Calculated properties

In experiments on CaZrO3 (Pm-3m), the volume is 12.99 Å³/atom (diffraction). hybrid DFT (HSE06) predicts that calcium zirconate (Cmcm, No. 63) has a volume per atom of 13 A^3/atom.
DFT (r2SCAN) predicts that HgMg2Se5Zn2 (I-4m2, No. 119) has a volume per atom of 25 A^3/atom.
rVV10 gives Mg2Ga2S2Se3 (P-3m1) a volume per atom of 23 A^3/atom.
DFT (r2SCAN) gives Fe2GeMn (F-43m, No. 216) (remark: doubtful) a volume per atom of 13 A^3/atom.
PET-MAD-S 1.6 (machine-learned potential) gives Al6As6BiGa2Sb (Cm, No. 8) a volume per atom of 25 A^3/atom.
hybrid DFT (HSE06) predicts that MoZr5 (P-1, No. 2) has a volume per atom of 22 A^3/atom.
MACE-MPA-0 (machine-learned potential) gives Co6W7 (R-3m, No. 166) a volume per atom of 13 A^3/atom.
MACE-MPA-0 (machine-learned potential) gives Mg3Ir2ZnSi2 (Cm) a volume per atom of 16 A^3/atom.
When Ca2Nb2O7 (Pna21) is measured, the volume is 12.72 Å³/atom (diffraction). DFT (r2SCAN) predicts that Ca2Nb2O7 (C2/m) has a volume per atom of 16 A^3/atom.
DFT (r2SCAN) gives Co3Si4 (C2/m, No. 12) a volume per atom of 12 A^3/atom.
DFT (r2SCAN) predicts that PdPtTa6 (Pm-3, No. 200) has a volume per atom of 17 A^3/atom.
DFT (r2SCAN) predicts that Pb7Se6Te (C2/m) has a volume per atom of 30 A^3/atom.
DFT (LDA) gives Tl3AsSe2S (Cm) a volume per atom of 26 A^3/atom.
PET-MAD-S 1.6 (machine-learned potential) predicts that AgAl3 (Pmmn, No. 59) has a volume per atom of 16 A^3/atom.
r2SCAN+D3(BJ) gives Sc2Sb2S3Te3 (Pm) a volume per atom of 27 A^3/atom.
DFT-PBEsol gives Zr12C6As2PSe3 (P-62m) a volume per atom of 16 A^3/atom.
PET-OMat-S (machine-learned potential) predicts that AlCuLaSi2 (I-4m2, No. 119) has a volume per atom of 18 A^3/atom.
PET-OMat-S (machine-learned potential) gives Au8Bi3In4Sb (Fmm2, No. 42) a volume per atom of 25 A^3/atom.
DFT (r2SCAN) predicts that AlGaTl16 (C2/m, No. 12) has a volume per atom of 29 A^3/atom.
DFT (r2SCAN) predicts that MgLa2Rh3Ga4 (P-4m2) has a volume per atom of 20 A^3/atom.
EAM (force field) gives Ag3Cu (R-3m, No. 166) a volume per atom of 16 A^3/atom.
DFT-PBEsol predicts that MoO4Zr (Cmmm, No. 65) has a volume per atom of 12 A^3/atom.
DFT-PBEsol predicts that CaCu2NaS4Y (P-42m, No. 111) has a volume per atom of 23 A^3/atom.
DFT-PBEsol predicts that Bi3S18SbSi6 (P3, No. 143) has a volume per atom of 26 A^3/atom.